Simulation summary

We ran HISS on Ag3PS4 [Pmn2_1, No. 31] and found that its computed smallest direct gap is 2.827 eV. In the lab, it shows a band gap of 2.43 eV (powder, diffuse reflectance). We ran r²SCAN-L on ZrS3 [P2_1/m, No. 11] (+3% strain applied along the [010] axis) and found that its computed smallest direct gap is 1.594 eV. Experimentally, unstrained ZrS3 (ZrSe3 type, P21/m) has a smallest direct gap of 2.57 eV (single crystal, E perpendicular to b, optical absorption). When AlGa4InSb6 [P3m1, No. 156] (-4.5% strain applied along the [11-20] axis) is calculated with HSE06, the computed smallest direct gap is 0.317 eV, the energy relative to the unstrained cell is 17.38 meV/atom and the uniaxial stress, positive in tension is -4.268 GPa. When Cd5Mg2Se2Te5 [R3m, No. 160] is calculated with r2SCAN, the computed smallest direct gap is 0.941 eV. We ran HISS+SOC on Rb2NaInF6 [I4/m] (+3.6% biaxial strain in the (110) plane) and found that its computed smallest direct gap is 8.702 eV. When HgSnCl6 [R-3] is calculated with r2SCAN, the computed smallest direct gap is 1.929 eV. We ran DD-RSH-CAM on PdK2Se2 [Cmc2_1, No. 36] and found that its computed smallest direct gap is 2.979 eV. We ran BLYP on KAgF2 [P63/mmc] (+1.5% biaxial strain in the (11-20) plane) and found that its computed smallest direct gap is 2.083 eV. When Al2Cu2SeSTe2 [C2, No. 5] (+3% axial strain along [010] at fixed cross-section) is calculated with HSE06, the computed smallest direct gap is 1.771 eV. When SnZnCu2S4 [I-42m, No. 121] (+0.75% strain applied along the [100] axis) is calculated with HSE06, the computed smallest direct gap is 1.242 eV, the energy relative to the unstrained cell is 0.165 meV/atom and the uniaxial stress, positive in tension is 0.381 GPa. When AuMgRbSe2 [Cmme, No. 67] is calculated with GW (G0W0 from PBE), the computed smallest direct gap is 3.139 eV. When CdBaPH [P6_3mc, No. 186] (keeping the BaCaPH lattice) is calculated with r2SCAN, the computed smallest direct gap is 0.935 eV. We ran HSE06 on CaZnOS [P63mc] (+0.75% uniaxial strain along [11-20]) and found that its computed smallest direct gap is 4.035 eV. When unstrained CaZnOS (P63mc) is measured, the band gap is 3.7 eV (experimental value quoted from Sambrook et al. 2007). When CuBa2O2Br [R-3m, No. 166] is calculated with PBEsol+U, the computed smallest direct gap is 2.862 eV. When Ga7P3As3Sb [R3m, No. 160] (+2.4% axial strain along [0001] at fixed cross-section) is calculated with HSE06, the computed smallest direct gap is 0.343 eV. We ran r²SCANh on 1T-HfSe2 [P-3m1] (+2.4% shear strain between [1-100] and [11-20]) and found that its computed smallest direct gap is 2.134 eV. In the lab, unstrained HfSe2 (1T, P-3m1) shows a smallest direct gap of 2.02 eV (reflectivity). We ran HSE06 on TiSiC2 [R3m, No. 160] and found that its computed smallest direct gap is 1.930 eV, its hole mass (harmonic mean over directions) is 0.733 m_e, its shear modulus (Hill average) is 77.51 GPa, its Young's modulus (Hill average) is 205.9 GPa, its elastic constant C11 is 370.6 GPa and its elastic constant C12 is 117.3 GPa. When KGaO2 [P63/mmc] (on the lattice of KScO2) is calculated with LDA (VWN), the computed smallest direct gap is 2.247 eV. We ran HSE06 on SnHfO3 [R3m] (-1.5% biaxial strain in the (0001) plane) and found that its computed smallest direct gap is 3.753 eV. We ran r2SCAN on Zn2HgCdS4 [Cm, No. 8] and found that its computed smallest direct gap is 1.376 eV. When RhAgRb2H6 [P-3m1, No. 164] is calculated with evGW0@r²SCAN, the computed smallest direct gap is 4.557 eV. When AlCd3ScO6 [R3m, No. 160] is calculated with HSE06, the computed smallest direct gap is 2.269 eV. We ran HSE06 on wolframite-type MgWO4 [P2/c] (+0.8% biaxial strain in the (001) plane) and found that its computed smallest direct gap is 4.913 eV. Experimentally, MgWO4 (P2/c) has an optical gap of 4.17 eV (at an unstated temperature, by ultraviolet–visible spectroscopy, on a sample made by solid-state reaction). We ran HSE06 on NiBaO3 [P6_3mc, No. 186] (+3% strain applied along the [11-20] axis) and found that its computed smallest direct gap is 3.249 eV. We ran PBEsol on Pb2Na2S3 [C2/m, No. 12] (+0.75% strain applied along the [001] axis) and found that its computed smallest direct gap is 1.374 eV. When RhLuH6 [R-3m, No. 166] is calculated with HSE06, the computed smallest direct gap is 2.909 eV. We ran HSE06 on Ga4CdZnO8 [C2/m, No. 12] (strained +2.4% in shear between [001] and [010]) and found that its computed smallest direct gap is 2.701 eV. When Cd2SSe [P-4m2] (+3% biaxial strain in the (110) plane) is calculated with HSE06, the computed smallest direct gap is 1.574 eV. When Al2GaBSb4 [Pm, No. 6] is calculated with HSE06, the computed smallest direct gap is 0.939 eV, the hole mass (harmonic mean over directions) is 0.158 m_e, the shear modulus (Hill average) is 40.55 GPa, the Young's modulus (Hill average) is 100.2 GPa, the Poisson's ratio (Hill average) is 0.236 and the Vickers hardness (empirical estimate) is 6.122 GPa. When GaGeTe [C2/m, No. 12] (+1.5% strain applied along the [100] axis) is calculated with PBE0-1/3, the computed smallest direct gap is 1.626 eV. When Zr2PtS4Se2 [P3m1] is calculated with DD-PBE0, the computed smallest direct gap is 1.505 eV. When BiVO5 [C2/c, No. 15] (+1.5% (001) biaxial strain) is calculated with r2SCAN, the computed smallest direct gap is 1.300 eV.